Calculated properties

wurtzite magnesium telluride (P6$_3$mc, #186), -1.5% isotropic strain within the (0001) plane by DFT-r2SCAN → volume 33 Å³ per atom [measured: unstrained MgTe (P63mc): volume 33.00 Å³/atom (diffraction)]
PtSnZr$_2$Se$_8$ (P3m1, #156), +3% biaxial (0001) strain at constant perpendicular cell length by BEEF-vdW → energy relative to the unstrained cell 17.69 meV/atom, mean in-plane stress, positive in tension 3.247 GPa
Ga$_5$AgTa$_2$ (P4/mmm, #123) by DFT-r2SCAN → formation energy 0.0 eV per atom
CuMo$_3$ (Pm-3n, #223) by PBEsol+DMFT → largest lasting moment of a d shell in the paramagnet 0.066 μB, largest instantaneous moment of a d shell 1.765 μB, mass enhancement of the quasiparticles 1.112
ordered Sr$_{0.5}$Ca$_{0.5}$Al$_2$O$_4$ (F-43m, #216) by r2SCAN0 → calculated band gap 6.5 eV
CeRb$_2$CsCl$_6$ (R3, #146) by MACE-MPA-0 (machine-learned potential) (remark: without LO-TO splitting) → highest zone-center phonon frequency 219 cm⁻¹
hafnium indium carbide (R3m, #160) by PET-OMAD-S (machine-learned potential) (remark: without LO-TO splitting) → highest zone-center phonon frequency 601 cm⁻¹
Tl2HgSiSe4 (I-42m), at 0.5 GPa by r2SCAN+rVV10 → calculated band gap 1.2 eV